RbHI2 in I4/mcm; HSE06 hybrid DFT; calculated energy band gap: 4.78 eV
ordered Ba₀.₂₅Sr₀.₅Ca₀.₂₅O in #65; MS2; calculated energy band gap: 3.00 eV
Al₂Ba₂Se₅ in #164; HSE06+D3; calculated energy band gap: 2.62 eV
cubic BaSi₂, uniaxially strained by +1.5% along [001], zero transverse strain; HSE06 hybrid DFT; calculated energy band gap: 0.35 eV; vs observed: unstrained BaSi2 (phase not stated): band gap = 1.3 eV (approximate value)
rutile MgF₂ in #136; DFT-LDA; calculated energy band gap: 7.06 eV; vs observed: band gap = 12.4 eV (reflectance)
Pt₂CoTi₃Ge₃ in #155; HSE06 hybrid DFT; calculated energy band gap: 0.00 eV
ordered Ga₀.₂₅Al₀.₇₅P₀.₇₅Sb₀.₂₅ in #160; HSE06 hybrid DFT; calculated energy band gap: 1.21 eV
CdK₂Br₂Cl₂ in #12, (001) plane strained biaxially by -1.5%; DD-r²SCANH; calculated energy band gap: 6.39 eV
Sn₂ZrS₂Se₄ in #156; DFT-LDA; calculated energy band gap: 0.34 eV
Zn3Ge in Pm-3m, on the lattice of Cu3Ge; rev-vdW-DF2; calculated energy band gap: 0.00 eV
Ta₂BaO₆ in #123; GAM; calculated energy band gap: 2.18 eV; vs observed: Ta2BaO6 (orthorhombic): band gap = 4.1 eV
Ni₄RhNb in #216; HISS; calculated energy band gap: 0.00 eV